[HSE06, with the vacuum from r2SCAN] chalcopyrite CuAlS2 [I-42d], (101) surface: electron affinity (EA) from the HSE06 hybrid functional = 3.17 eV, HSE06 depth of the valence band maximum below the vacuum level = 6.32 eV
[HSE06, with the vacuum from r2SCAN] gallium phosphide(110) surface: electron affinity (EA) from the HSE06 hybrid functional = 3.47 eV, HSE06 depth of the valence band maximum below the vacuum level = 5.75 eV [experiment: electron affinity 3.45 eV (single crystal, (110) face, cleaved surface, approximate preliminary value, photoemission), ionisation energy 5.95 eV ((110) face)]